Computed values

With DFT-LDA, we obtain for Ga substituting for Cd in Zn3CdTe2Se2 (space group Cmm2) (1 in 4) a theoretical widest gap near the Fermi level of 0.490 eV and a theoretical gap between filled and empty levels of 0.000 eV.
Calculations on the (010) surface of TiW4 (space group Fmmm) (6.7 Å film) with DFT (PBE) (remark: doubtful: it includes the strain energy of another functional's geometry) yield a surface energy of 3.09 J/m2.
Calculations on 4H-zinc sulfide(10-10) surface (space group P63mc, No. 186) (16.7 Å thick film) with DFT (PBE) yield a theoretical band gap of 1.80 eV. Experiment gives bulk ZnS (4H, P63mc) a band gap of 3.85 eV.
With DFT (PBEsol), we obtain for AuCu3Sn4(010) surface (space group C2/m, No. 12) (6.3 Å thick film) a mean distance to the nearest neighbour of 2.588 Å, a distance between the film's outermost nuclei of 4.307 Å and a shortest distance between two atoms of 2.473 Å.
With SevenNet-l3i5 (machine-learned potential), we obtain for an isolated sheet of Mo2Se2TeS an energy of mixing from MoSeTe and MoSeS as such sheets of -14.87 meV/atom.
Calculations on TaNb2V3N6 (space group P-6, No. 174) with DFT (PBEsol) yield a volume of 10.3 Å³/atom.
With DFT (PBEsol), we obtain for Fe3Ge (space group Pm-3m, No. 221) a density of states within about 0.4 eV of the Fermi level of 0.875 states/eV per atom, a spin polarisation near the Fermi level of -48.15 % and a largest spin moment on one atom of 2.107 μB. In experiments on Fe3Ge (Pm-3m), the ordered moment is 2.2 μB (for Fe, magnetization and Mossbauer spectroscopy).
With HSE06@PBE, we obtain for a (0001) slab of Y2O3 (yttrium oxide) (space group R-3c, No. 167) (5.0 Å thick film) an electron affinity of 1.07 eV. As measured, Y2O3 (Ia-3) has an electron affinity of 1.84 eV.
With MACE-MPA-0 (machine-learned potential), we obtain for RbLi2H3(11-20) surface (space group P-3m1, No. 164) (6.7 Å thick film) (remark: doubtful: the cells may differ in a second way, such as a distortion that only some of them made, so their differences needn't come from the stated change) a surface energy of -0.07 J/m2.
Calculations on an isolated sheet of Sb2Se3 (antimony selenide) (space group Pnma, No. 62) (1L) with PET-OMat-S+D3(BJ) (machine-learned potential) yield a formation energy of -0.14 eV/atom.
With DFT-LDA, we obtain for Fe3Co(100) surface (space group Pmma, No. 51) (7.9 Å thick film) a work function of 4.87 eV.
Calculations on a neutral In interstitial in InScS3 (space group P63/mmc) (30-atom cell, from the pure elements) with SevenNet-0 (machine-learned potential) yield a formation energy of -0.09 eV.
Calculations on neutral P_{As} in GaAlPAs (space group P3m1, No. 156) (36-atom simulation cell) with r2SCAN meta-GGA yield a theoretical widest gap near the Fermi level of 1.548 eV and a theoretical gap between filled and empty levels of 1.548 eV.
Calculations on TlAuP2(11-20) surface (space group R3m, No. 160) (8.1 Å thick film) with DFT (PBEsol) yield a density of states within about 0.2 eV of the Fermi level of 0.543 states/eV per atom.
With PET-OMat-S (machine-learned potential), we obtain for TiCo6Si3Ge3 (space group P3m1) a volume of 12.4 Å³/atom.
Calculations on Sc2TaNbO8 (space group P2) with SevenNet-0 (machine-learned potential) yield an elastic Debye temperature of 477.7 K.